At the r²SCAN level, IrThZn (space group #189) shows a V/N of 20 Å3/atom.

At the PBE+U level, lithium manganese(III) oxide (space group #13) (under an applied pressure of 4 GPa) shows a largest local spin magnetic moment μ_spin of 3.715 Bohr magnetons. Measurements on LiMnO2 (Pmmn) at ambient pressure find an ordered moment of 3.69 μB (for Mn, 11 K, neutron powder diffraction).

According to PBEsol, GaLiMg₁₄ (space group #38) has an average DOS within approximately ±0.4 eV of the Fermi level of 0.385 states/eV per atom.

According to PBEsol, AsCa₂Cl (space group #156) (+1.5% isotropic strain within the (0001) plane) has a lowest zone-centre optic mode frequency (negative when imaginary) of 87.93 cm⁻¹ and a direction-averaged optical dielectric constant of 5.125.

At the AM05 level, BaSrHf2O6 (space group Fm-3m) (-2.4% biaxial strain in the (001) plane) shows a calculated VBM–CBM gap of 3.6 eV.

According to PET-OMat-S (machine-learned potential), GaO₆Sr₂V (space group #123) has a modulus of rigidity (Hill average) of 89.01 GPa, an aggregate Young's modulus Y (VRH) of 222.6 GPa, a second-order elastic constant C11 of 264.8 GPa, a second-order elastic constant C12 of 105.2 GPa, a second-order elastic constant C13 of 95.37 GPa and a second-order elastic constant C33 of 223.3 GPa.

At the PBE level, titanium arsenide (space group #225) shows a B0 of 117 GPa.

At the PBE+D3(BJ) level, aluminum chloride (space group #12) (+2% isotropic strain within the (001) plane) shows a total energy per atom referenced to zero strain of 4.413 meV/atom and a half-trace of the in-plane stress tensor (compression negative) of 1.786 GPa.